Computed values

Compound & Symmetry & Case & Method & Result & experiment \\
\hline
BiTe & Fm-3m, #225 & - & DFT-HSE06 & density of states within about 0.2 eV of the Fermi level 0.722 states/eV per atom & - \\
GdYAs2 & R-3m, #166 & - & PET-OMat-S (machine-learned potential) & lowest optical phonon at the zone centre (negative if imaginary) 104.1 cm⁻¹ & - \\
Li7NbO6 & R3, #146 & - & PET-OMat-S+D3(BJ) (machine-learned potential) & volume 9.1 Å³ per atom & - \\
C18H16N4O2 & P-1, #2 & P = 4 GPa & r2SCAN+D3(BJ) & lattice constant a 4.988 Å; lattice constant b 6.616 Å; lattice constant c 9.694 Å; density 1.766 g/cm³; mean distance to the nearest neighbour 1.152 Å; shortest distance from H to its first shell of neighbours 1.076 Å & C18H16N4O2 (P-1): a = 5.416, b = 7.29, c = 10.426 Å (single crystal, 293 K, single-crystal X-ray diffraction, on the paper's own axes) \\
Sc3GaO & Pm-3m, #221 & - & HISS & theoretical band gap 0.00 eV & - \\
Ge6S2SeTe3 & Pmmm, #47 & - & DFT-r2SCAN & energy of formation 0.01 eV per atom & - \\
Ag7Ga & Fmmm & - & PET-OMAD-S (machine-learned potential) & energy of formation -0.02 eV per atom & - \\
Sc2AsBi & P4/mmm, #123 & - & DFT (LDA) & energy of formation -1.02 eV per atom & - \\
K4Ag3AuZr2S8 & C2, #5 & -0.8% axial strain in the [001] direction & DFT-PBEsol & theoretical band gap 1.58 eV & - \\
PtCoNi6 & Pmm2 & - & TPSS & net moment 0.75 μB per atom & - \\
ScSbSeTe2 & R-3m, #166 & - & HSE06+D3(BJ) & theoretical band gap 0.00 eV & - \\
Sr2AgBi & P4/mmm, #123 & P4/mmm configuration 2 prior to optimization & N12 & volume 31.9 Å³ per atom & - \\
Co2AgCu3 & P4/mmm, #123 & - & DFT-r2SCAN & density of states within about 0.2 eV of the Fermi level 0.454 states/eV per atom; spin polarisation near the Fermi level -42.42 %; largest spin moment on one atom 1.952 μB & - \\
CrSb2Se6 & R3, #146 & - & sX-LDA & largest spin moment on one atom 3.585 μB & - \\
Mn2Ni4SiGe & P4/mmm, #123 & - & SevenNet-0 (machine-learned potential) & lowest optical phonon at the zone centre (negative if imaginary) 105.1 cm⁻¹ & - \\
BeCd3S2Se2 & R3m, #160 & - & DFT-PBEsol & mean electron mass 0.12 electron masses & - \\